1. zinc-blende GaAs: BLYP volume 25.3 Å³ per atom [observed: volume = 22.59 Å³/atom (diffraction)]
2. ordered In0.5Ga0.5AlO3 (space group R3, No. 146): PBEsol mean electron mass 0.29 electron masses
3. Cu7Ni (space group Fm-3m, No. 225), +2% biaxial strain parallel to (001): EAM (force field) energy relative to the unstrained cell 3.205 meV/atom, mean in-plane stress, positive in tension 2.016 GPa
4. Ti4S5Se3 (space group P3m1), P3m1 order with 15% unlike pairs: PBE+D3(BJ) density 4.194 g/cm³, mean distance to the nearest neighbour 2.457 Å, lattice constant a 3.362 Å, lattice constant c 23.81 Å
5. MgRu6As2P2 (space group Amm2), +2% biaxial strain in the (001) plane, other dimensions held: PBE mean distance to the nearest neighbour 2.463 Å, shortest distance from Mg to its first shell of neighbours 2.833 Å, longest distance from Mg to its first shell of neighbours 3.059 Å
6. Hf2SrSnO6 (space group P4/mmm, No. 123): PBEsol volume 13.7 Å³ per atom
7. Cd2SSe (space group P3m1): PBE0@PBE calculated band gap 2.13 eV
8. ScYSi2O7 (space group C2, No. 5), -0.75% biaxial strain parallel to (001): PBE lattice constant a 6.700 Å, lattice constant b 8.710 Å, lattice constant c 4.768 Å, density 3.681 g/cm³, mean distance to the nearest neighbour 1.738 Å, shortest distance from Sc to its first shell of neighbours 2.115 Å
9. GeSb2Te4, sheet: HSE06@PBE (remark: doubtful) electron affinity 4.41 eV
10. TiN (space group Fm-3m, No. 225), same cell size and shape as HfN: SevenNet-0 (machine-learned potential) (remark: without LO-TO splitting) top optical phonon 200 cm⁻¹
11. AlBiPAs (space group Pmm2, No. 25): r²SCAN (remark: doubtful) density of states within about 0.2 eV of the Fermi level 0.145 states/eV per atom
12. RbTlTe (space group Pnma): PBEsol energy of formation -0.61 eV per atom